In the lab, the (101) surface of TiO2 (I41/amd) shows an ionisation energy of 8.07 eV ((101) face, photoelectron spectroscopy). We ran r2SCAN+rVV10 on the (101) face of anatase (titania) and found that its ionization energy is 7.75 eV. We ran r2SCAN on BiCu₇O₁₂ (Im3̄) and found that its shear modulus is 94 GPa and its Young's modulus is 244 GPa. When the (212) LiTi₇Al₂₄ surface (P4/mmm) is calculated with r2SCAN, the surface energy is 1.70 J/m². When the (001) surface of GdPd3As2 (C2/m) is calculated with r2SCAN, the adsorption energy of H by r2SCAN is -0.15 eV. We ran the study of doping limits (r2SCAN+rVV10, against HSE06's band edges) on wurtz-stannite Li₂CdSnS₄ and found that its n-type doping limit below the conduction-band bottom is 0.64 eV, its p-type doping limit above the valence-band top is 1.07 eV and its higher doping limit is 1.07 eV. When the (111) zeta-Fe2N-type tungsten semicarbide surface is calculated with the study of adsorption in BEEF-vdW (on RPBE's structures), the spread of the adsorption energy of H over BEEF-vdW's ensemble is 0.05 eV. When SrCdGa₃ (I4̄m2) is calculated with r2SCAN, the shear modulus is 35 GPa and the Young's modulus is 87 GPa. In experiments on Ag2CO3 (P21/m), the volume is 12.57 Å³/atom (diffraction). When monoclinic silver(I) carbonate is calculated with r2SCAN+rVV10, the volume is 12.1 Å³ per atom.